SiGe [P63mc], applied [11-20]–[1-100] shear of +3% / PET-OMat-S (machine-learned potential) / energy relative to the unstrained structure 3.089 meV per atom / shearing stress 1.521 GPa
GeTe (germanium monotelluride), 2D sheet, isotropic in-plane strain of +2% / r²SCAN / conduction band minimum below the vacuum level 3.48 eV
CuGaCl4 [Cmmm], at a pressure of 6 GPa / HSE06 / computed VBM–CBM gap 1.81 eV
PbSiCSn [P3m1] / optB88-vdW / near-Fermi-level density of states (DOS, window half-width ≈ 0.2 eV) 0.461 states/eV per atom
Ge2SbGaTe5 [P3m1] / PBEsol (remark: doubtful: it includes the strain energy of another functional's geometry) / enthalpy of formation -0.12 eV per atom
Co3NiSi8 [Cmmm], (001) in-plane biaxial strain of -0.8% / PBEsol / unit cell dimension a 7.459 Å / cell length b 10.57 Å / c 3.788 Å / mass per unit volume 5.119 g/cc / mean nearest-neighbor separation 2.283 Å / minimum first-shell coordination distance d_min of Ni 2.319 Å
CuPt-ordered InGaAs2, (0001) in-plane biaxial strain of +1% / r²SCAN (remark: without LO-TO splitting) / highest optical phonon frequency at Γ 246 cm-1
PbZrO3 (lead zirconium oxide) [Amm2], under uniaxial strain of +1% in the [010] direction / PBE / atomic volume 15.1 Å³/atom; vs measured: unstrained PbZrO3 (Amm2): volume 14.36 Å³/atom (diffraction)
InGa3Al2N6 [Cm] / PBE / atomic volume 12.0 Å³/atom
Na2SnPbI6 [P4/mmm] / PET-MAD-S 1.6 (machine-learned potential) / enthalpy of formation -0.89 eV per atom
CuGaAsBr [I212121] / HSE06 / computed Eg^dir 1.166 eV
MoO2 (molybdenum(IV) oxide) [Fd-3m], in the unit cell of MnO2 / r²SCAN / near-Fermi-level density of states (DOS, window half-width ≈ 0.4 eV) 0.552 states/eV per atom
Al2AsSb [P-4m2] / revPBE / compression modulus 55 GPa
Pb2SnTiO6 [P4/mmm] / WC (remark: doubtful: it includes the strain energy of another functional's geometry) / enthalpy of formation -1.86 eV per atom
orthorhombic calcium titanium oxide / mBJ / computed VBM–CBM gap 3.35 eV; vs measured: band gap 3.6 eV (approximate)
LaMn2Si2 [I4/mmm] / PET-OMat-S (machine-learned potential) / atomic volume 17.1 Å³/atom; vs measured: volume 17.96 Å³/atom (diffraction)
Na2MnZnAs2 [P-4m2] / SevenNet-0 (machine-learned potential) / enthalpy of formation -0.36 eV per atom
W2SeTe3 [P3m1], (0001) in-plane biaxial strain of -2.4% / PBE+D3(BJ) / unit cell dimension a 3.360 Å / c 13.64 Å / mass per unit volume 10.33 g/cc / mean nearest-neighbor separation 2.652 Å / minimum first-shell coordination distance d_min of W 2.543 Å / maximum first-shell bond length around tungsten 2.714 Å
Ti2V4TaNbSi8 [Amm2], -2.4% uniaxial strain along [100] / SevenNet-l3i5 (machine-learned potential) (remark: doubtful: it relaxed to a cell whose proportions differ from the given one's by over 8%) / energy relative to the unstrained structure 6.271 meV per atom / longitudinal stress in uniaxial tension (+) or compression (−) -5.708 GPa
HfVTi2O8 [Cmmm] / PBEsol / computed VBM–CBM gap 0.00 eV
Ta2NbN3 [Cm], (001) in-plane biaxial strain of -0.8% / LDA / near-Fermi-level density of states (DOS, window half-width ≈ 0.2 eV) 0.057 states/eV per atom / energy relative to the unstrained structure 3.390 meV per atom / average in-plane stress (σxx + σyy)/2 (tensile > 0) -6.571 GPa
wurtzite ZnSe [P63mc], +2% biaxial strain in the (0001) plane / PET-MAD-S 1.6 (machine-learned potential) / atomic volume 23.4 Å³/atom; vs measured: unstrained ZnSe (P63mc): volume 22.39 Å³/atom (diffraction)
In7AlN8 [Pm], (001) in-plane biaxial strain of -1% / LDA (remark: doubtful: the gap is so narrow that the bands may be crossed or inverted) / computed VBM–CBM gap 0.02 eV
Ti3Mo3Al2C4 [P3m1] / LAK / near-Fermi-level density of states (DOS, window half-width ≈ 0.4 eV) 0.402 states/eV per atom